Computed values

* rhombohedral strontium lanthanum oxide Sr2La2O5 (R-3m): r²SCAN, of the electrons alone, at long wavelengths birefringence 0.058, RI 1.994
* monoclinic holmium tantalate (HoTaO4) (C2/c): r²SCAN, of the electrons alone, at long wavelengths birefringence 0.123, RI 2.079
* orthorhombic perovskite lanthanum indate: r²SCAN, of the electrons alone, at long wavelengths birefringence 0.034, RI 2.116
* claudetite (As2O3) (P21/c): r²SCAN, of the electrons alone, at long wavelengths birefringence 0.122, RI 1.953; vs experiment: size of the birefringence 0.14 (claudetite, greatest minus least index), refractive index 1.92 (claudetite, at 589 nm, anisotropic crystal)
* monoclinic zirconium tin oxide ZrSnO4 (P2/c): r²SCAN, of the electrons alone, at long wavelengths birefringence 0.070, RI 2.094
* zircon-type YAsO4 (I41/amd): HSE06, of the electrons alone, at long wavelengths birefringence 0.113, RI 1.787
* rhombohedral lanthanum yttrium oxide La3YO6 (R-3): HSE06, of the electrons alone, at long wavelengths birefringence 0.024, RI 1.925
* Hf3ZrO8 (P-1): HSE06, of the electrons alone, at long wavelengths birefringence 0.076, RI 2.080
* orthorhombic neodymium iron oxide Nd3FeO6 (Cmc2_1): HSE06, on the structure from r²SCAN, of the electrons alone, at long wavelengths birefringence 0.040, RI 2.006
* BiAuO2 (P21/m): r²SCAN, of the electrons alone, at long wavelengths birefringence 0.185, RI 2.588
* iseite (Mn2Mo3O8): HSE06, on the structure from r²SCAN, of the electrons alone, at long wavelengths birefringence 0.481, RI 2.441
* GdScO3 (Pnma): HSE06, on the structure from r²SCAN, of the electrons alone, at long wavelengths birefringence 0.049, RI 2.051; vs experiment: GdScO3 (Pnma): refractive index 2.17 (film, ellipsometry at 400 nm)
* triclinic zirconium tin oxide Zr3SnO8 (P-1): r²SCAN, of the electrons alone, at long wavelengths birefringence 0.105, RI 2.171
* Gd3FeO6 (Cmc21): HSE06, on the structure from r²SCAN, of the electrons alone, at long wavelengths birefringence 0.045, RI 2.017
* monoclinic TbMg4O(BO3)3 (Cm): r²SCAN, of the electrons alone, at long wavelengths birefringence 0.031, RI 1.718
* monoclinic ordered In0.5GaAl0.5O3 (Cm): r²SCAN, of the electrons alone, at long wavelengths birefringence 0.041, RI 1.911
* thenardite-type cadmium orthosilicate: r²SCAN, of the electrons alone, at long wavelengths birefringence 0.072, RI 1.916; vs experiment: size of the birefringence 0.014 (at 589 nm)
* trigonal LaHfSbO6 (P312): HSE06, of the electrons alone, at long wavelengths birefringence 0.112, RI 1.898
* xenotime YPO4 (I41/amd): HSE06, of the electrons alone, at long wavelengths birefringence 0.099, RI 1.734; vs experiment: size of the birefringence 0.095 (xenotime, at 589 nm), refractive index 1.72
* hexagonal La2Si3O9 (P6_3/m): HSE06, of the electrons alone, at long wavelengths birefringence 0.021, RI 1.673
* orthorhombic hafnium tin oxide HfSnO3 (Pbam): HSE06, of the electrons alone, at long wavelengths birefringence 0.072, RI 2.268
* tetragonal ordered Zr0.75Ti0.25O2 (I-42m): HSE06, of the electrons alone, at long wavelengths birefringence 0.118, RI 2.188
* Ca3MoO6 (P21/c): r²SCAN, of the electrons alone, at long wavelengths birefringence 0.049, RI 2.097
* monoclinic lead tungsten oxide Pb2WO5 (C2/m): r²SCAN+U, of the electrons alone, at long wavelengths birefringence 0.112, RI 2.050
* rhombohedral TlBO3 (R-3c): HSE06, of the electrons alone, at long wavelengths birefringence 0.128, RI 2.001